DFT results

Within AM05, Fe3Co4Ni2Si3 (space group P-3m1) is found to have a magnetic moment of 1.10 μB/atom. ordered NiGe0.5Si0.5 (space group P2_1/c) was studied in MACE-MPA-0 (machine-learned potential), where its formation energy equals -0.41 eV/atom. Pb5CdTe6 (space group C2/m) (+4.5% uniaxial strain along [010]) was studied in PW91, where its volume equals 34.8 Å³/atom. A sheet of Bi2S3 was studied in HSEsol, where its computed band gap equals 1.63 eV. Pt3SSe3Te2 (space group P3m1) (+1% biaxial strain in the (0001) plane) was studied in PBE+D3(BJ), where its strain normal to the (0001) plane equals -1.371 %. ordered Ga0.5Al0.5N (space group Pmn2_1) (+1.6% isotropic strain within the (001) plane) was studied in SevenNet-0+D3(BJ) (machine-learned potential), where its energy relative to the unstrained cell equals 6.992 meV/atom and its mean in-plane stress, positive in tension equals 6.263 GPa. α-MnTe (space group P6_3/mmc) was studied in HSE06, where its largest spin moment on one atom equals 4.387 μB. Experiment gives it an ordered moment of 5 μB (NiAs type, for Mn). zinc-blende GaP was studied in r²SCAN, where its volume equals 20.6 Å³/atom. In experiments on it, the volume is 20.24 Å³/atom (diffraction). B1 LiF (-1% [001] uniaxial strain) was studied in PBE, where its computed band gap equals 8.91 eV. In the lab, unstrained LiF (NaCl structure, Fm-3m) shows a band gap of 13.6 eV. Nb2Ta2ZrN5 (space group R3m) was studied in PET-OMat-S (machine-learned potential), where its elastic constant C44 equals 151.6 GPa. Within PBEsol, RuPdSn8 (space group I-4c2) is found to have a density of states within about 0.4 eV of the Fermi level of 0.448 states/eV per atom. ordered Cd0.5Zn0.5S (space group P3m1) (+2.4% isotropic strain within the (10-10) plane) was studied in PBE, where its computed band gap equals 0.99 eV. Within PBE, MnKCsH6 (space group F-43m) is found to have a magnetic moment of 0.33 μB/atom. Within PW91, Cu2AgCo2 (space group R-3m) (-1.2% isotropic strain within the (0001) plane) is found to have a density of states within about 0.2 eV of the Fermi level of 0.525 states/eV per atom, a spin polarisation near the Fermi level of -44.08 % and a largest spin moment on one atom of 1.676 μB. Pt6GeSi2 (space group P31m) (at 2 GPa) was studied in PET-MAD-S 1.6 (machine-learned potential), where its volume equals 15.0 Å³/atom. Ba2SrSi6N2O12 (space group P3) (at 3 GPa) was studied in r²SCAN, where its change in volume equals -3.640 %. Within MACE-MPA-0+D3(BJ) (machine-learned potential), KH2OCl (space group Cmcm) is found to have a volume of 18.2 Å³/atom. Au2AsPO8 (space group C2) was studied in PBE (remark: doubtful), where its formation energy equals -1.03 eV/atom. zinc-blende InSb (space group F-43m) (+0.5% [111] uniaxial strain) was studied in r²SCAN, where its energy relative to the unstrained cell equals 0.179 meV/atom and its uniaxial stress, positive in tension equals 0.329 GPa. VTi2CN2 (space group P-3m1) was studied in SevenNet-0 (machine-learned potential), where its bulk modulus equals 284 GPa. Within LDA, ordered Mg0.6Zn0.4S0.6Se0.4 (space group R3m) is found to have a hole mass (harmonic mean over directions) of 0.441 m_e. Within r²SCAN, ordered Ta0.5Nb0.5N (space group C2/m) (pressure: 3 GPa) is found to have a computed band gap of 0.00 eV. Within PBE, Cu3Au-type Ni3Pt (pressure: 6 GPa) is found to have a density of states within about 0.2 eV of the Fermi level of 1.550 states/eV per atom, a spin polarisation near the Fermi level of -67.48 % and a largest spin moment on one atom of 0.712 μB. Within HSE03, a 2D form of NiClI (+0.5% equibiaxial in-plane strain) (remark: doubtful) is found to have an electron affinity of 4.65 eV. Within PBE, MgO (space group Fm-3m) is found to have a bulk modulus of 153 GPa. Experimentally, it has a bulk modulus of 162 GPa (periclase, 298 K). LaScAl2O6 (space group Imm2) was studied in rSCAN (remark: doubtful: it includes the strain energy of another functional's geometry), where its formation energy equals -3.58 eV/atom. ordered Ti0.75Zr0.25O2 (space group Pm) (constrained to the Ti3GeO8 lattice) was studied in r²SCAN, where its mean distance to the nearest neighbour equals 1.858 Å and its mean distance from the Zr site to its 5 nearest neighbours equals 2.023 Å. vacancy-ordered double perovskite SnCs2Cl6 was studied in r²SCAN, where its computed smallest direct gap equals 3.206 eV. Experiment gives it a band gap of 3.9 eV (vacancy-ordered double perovskite). In4Te2SeS (space group P3m1) (-4.5% biaxial strain in the (0001) plane) was studied in PBE+D3(BJ), where its hole mass (harmonic mean over directions) equals 0.273 m_e and its mean in-plane stress, positive in tension equals -3.627 GPa. ScLuO3 (space group R3m) was studied in WC, where its electron effective mass equals 0.90 m_e. Within LAK, Rh2LaAs2 (space group P4/nmm) (-0.75% isotropic strain within the (001) plane) is found to have a density of states within about 0.2 eV of the Fermi level of 0.568 states/eV per atom. Within PBEsol, LaCoMnSi2 (space group I-4m2) is found to have a density of states within about 0.2 eV of the Fermi level of 0.757 states/eV per atom, a spin polarisation near the Fermi level of -24.13 % and a largest spin moment on one atom of 0.637 μB.